Calculated properties

At the PBEsol level, Ni3Pd in Pmmm, no. 47 shows a lattice constant a of 2.574 angstrom, a cell length b of 3.490 angstrom, a c-axis lattice parameter of 5.139 angstrom, a theoretical density of 10.16 g/cm³, a mean NN distance of 2.457 angstrom and a min. internuclear distance of 2.392 angstrom.
At the PBEsol level, Al7GaP8 in R3m, no. 160 shows a lattice constant a of 3.866 angstrom and a c-axis lattice parameter of 75.74 angstrom.
According to PBE+D3(BJ), α-SnO in P4/nmm, no. 129 has a lattice constant a of 3.844 angstrom, a c-axis lattice parameter of 4.742 angstrom, a theoretical density of 6.384 g/cm³, a mean NN distance of 2.245 angstrom and an average spacing between neighboring layers of 4.742 angstrom. Measurements on SnO (P4/nmm) find a = 3.79, c = 4.83 Å (romarchite) and a density of 6.45 g/cm³ (tP4).
At the PBEsol level, rhombohedral perovskite GaLaO3 shows a lattice constant a of 5.528 angstrom, a c-axis lattice parameter of 13.28 angstrom, a theoretical density of 7.278 g/cm³, a mean NN distance of 2.061 angstrom and a min. internuclear distance of 1.975 angstrom. In the lab, GaLaO3 (R-3c) shows a = 5.579, c = 13.54 Å (high-temperature, LaAlO3 type, high-temperature phase, hexagonal axes). In the lab, GaLaO3 (perovskite, Pnma) shows a density of 7.208 g/cm³ (from unit-cell volume).
According to PBE, substitutional silicon on the arsenic site (SiAs) (site 2 of 3) in Ga5P2As3 in Cm, no. 8 (substitution level 1/9) has a lattice constant a of 6.908 angstrom, a cell length b of 3.991 angstrom, a c-axis lattice parameter of 16.44 angstrom, an average bond length at the dopant site (4 nearest neighbors) of 2.395 angstrom and an atomic volume change ΔΩ/Ω0 of -0.422 %.
At the PBEsol level, Ba2ZrTiO6 in P4/mmm shows a lattice constant a of 5.764 angstrom, a c-axis lattice parameter of 4.112 angstrom, a theoretical density of 6.196 g/cm³, a mean NN distance of 2.180 angstrom and an average distance from Ba to its 12 nearest neighbors of 2.891 angstrom.
At the PBEsol level, CdO in Cmc2_1, no. 36 (+1% biaxial strain in the (11-20) plane) (remark: doubtful) shows a lattice constant a of 3.586 angstrom.
At the PBE level, Al2InGa2P3As2 in Cm shows a lattice constant a of 13.33 angstrom, a cell length b of 4.010 angstrom, a c-axis lattice parameter of 9.850 angstrom, a theoretical density of 3.991 g/cm³, a mean NN distance of 2.429 angstrom and a ∠(a, c) of the conventional cell of 119.5 °.
According to PBEsol, substitutional zinc on the copper site (ZnCu) in Al4CuTi in I4/mmm, no. 139 (substitution level 1/4) has a lattice constant a of 6.343 angstrom, a c-axis lattice parameter of 5.496 angstrom, an average bond length at the dopant site (10 nearest neighbors) of 2.683 angstrom and an atomic volume change ΔΩ/Ω0 of 0.833 %.
According to PBE, B1 AgCl has a lattice constant a of 5.605 angstrom, a theoretical density of 5.407 g/cm³, a mean NN distance of 2.802 angstrom and a min. internuclear distance of 2.802 angstrom. In the lab, it shows a = 5.55 Å (298 K) and a density of 5.6 g/cm³ (cerargyrite).
According to PBE, substitutional fluorine on the hydrogen site (FH) (next to 1 Si) in ZnSiH6 in Imma, no. 74 (substitution level 1/24) has a lattice constant a of 6.346 angstrom, a cell length b of 6.431 angstrom, a c-axis lattice parameter of 9.465 angstrom, an average distance from the dopant site to its nearest neighbor of 1.726 angstrom and an atomic volume change ΔΩ/Ω0 of 1.057 %.
According to r2SCAN, Pd substituting for Cu in LaCu2Si2 in I4/mmm (25% Pd) has a lattice constant a of 4.182 angstrom, a c-axis lattice parameter of 9.943 angstrom, an average bond length at the dopant site (4 nearest neighbors) of 2.465 angstrom and an atomic volume change ΔΩ/Ω0 of 2.108 %.
At the PBE level, Hg3SSeTe in P3m1, no. 156 shows a lattice constant a of 4.462 angstrom, a c-axis lattice parameter of 10.95 angstrom, a theoretical density of 7.388 g/cm³, a mean NN distance of 2.683 angstrom and a min. internuclear distance of 2.574 angstrom.
According to PBE+D3(BJ), substitutional arsenic on the selenium site (AsSe) (site 2 of 3) in SnSSe in P3m1, no. 156 (substitution level 1/12) has a lattice constant a of 3.740 angstrom, a c-axis lattice parameter of 17.96 angstrom, an average bond length at the dopant site (3 nearest neighbors) of 2.728 angstrom and an atomic volume change ΔΩ/Ω0 of -0.234 %.
At the PBEsol level, S substituting for As in FeAs2 in Pnnm (1 in 16) shows a lattice constant a of 5.210 angstrom, a cell length b of 5.882 angstrom, a c-axis lattice parameter of 2.863 angstrom, an average bond length at the dopant site (4 nearest neighbors) of 2.305 angstrom and an atomic volume change ΔΩ/Ω0 of -0.560 %.
At the r2SCAN level, substitutional tin on the phosphorus site (SnP) (site 5 of 6) in Ga3In4P6As in Cm, no. 8 (substitution level 1/12) shows a lattice constant a of 18.02 angstrom, a cell length b of 4.061 angstrom, a c-axis lattice parameter of 10.04 angstrom, an average bond length at the dopant site (4 nearest neighbors) of 2.676 angstrom and an atomic volume change ΔΩ/Ω0 of 2.503 %.
At the PBE level, Cr2WNbN2 in P4/nmm, no. 129 shows a lattice constant a of 2.998 angstrom, a c-axis lattice parameter of 14.68 angstrom, a theoretical density of 10.29 g/cm³, a mean NN distance of 2.065 angstrom and a min. internuclear distance of 1.979 angstrom.
At the PBE level, Hf substituting for Ti in TiAlAs in Fdd2 (under +2.4% of biaxial strain in the (001) plane (on the ordered crystal's own axes), 1 in 8) shows a lattice constant a of 5.174 angstrom, a cell length b of 9.105 angstrom, a c-axis lattice parameter of 8.541 angstrom, an average bond length at the dopant site (10 nearest neighbors) of 2.878 angstrom and an atomic volume change ΔΩ/Ω0 of 0.610 %.
According to r2SCAN+D3(BJ), substitutional chlorine on the selenium site (ClSe) (next to 3 Hf) in TiHfSe4 in P-3m1, no. 164 (doped with 25% chlorine) has a lattice constant a of 3.563 angstrom, a c-axis lattice parameter of 12.24 angstrom, an average bond length at the dopant site (3 nearest neighbors) of 2.614 angstrom and an atomic volume change ΔΩ/Ω0 of -4.572 %.
According to PBE+D3(BJ), CuGaSTe in Pm has a lattice constant a of 6.483 angstrom, a cell length b of 3.532 angstrom, a c-axis lattice parameter of 8.387 angstrom, a theoretical density of 5.138 g/cm³, a mean NN distance of 2.381 angstrom and a ∠(a, c) of the conventional cell of 99.67 °.
According to PBEsol, Li substituting for Hg in CdHgZn2Se2S2 in Pm (1 in 4) has a lattice constant a of 6.917 angstrom, a cell length b of 3.983 angstrom, a c-axis lattice parameter of 7.080 angstrom, an average bond length at the dopant site (4 nearest neighbors) of 2.417 angstrom and an atomic volume change ΔΩ/Ω0 of -2.216 %.
At the PBEsol level, CrB-type TaB shows a lattice constant a of 3.265 angstrom, a cell length b of 8.654 angstrom and a c-axis lattice parameter of 3.148 angstrom. In the lab, it shows a = 3.279, b = 8.67, c = 3.155 Å (polycrystal, X-ray diffraction, on the paper's own axes).
At the PBEsol level, umangite (Cu3Se2) shows a lattice constant a of 6.235 angstrom, a c-axis lattice parameter of 4.336 angstrom, a theoretical density of 6.868 g/cm³, a mean NN distance of 2.420 angstrom and a min. internuclear distance of 2.399 angstrom. When it is measured, a = 6.402, c = 4.276 Å (umangite, tetragonal) and the density is 6.604 g/cm³ (umangite, X-ray density).
According to PBEsol, substitutional gallium on the cadmium site (GaCd) in Ti2MnCdO6 in Pc, no. 7 (substitution level 1/4) (remark: not the ground state) has a lattice constant a of 5.187 angstrom, a cell length b of 5.302 angstrom, a c-axis lattice parameter of 9.155 angstrom, an average bond length at the dopant site (8 nearest neighbors) of 2.353 angstrom and an atomic volume change ΔΩ/Ω0 of -1.625 %.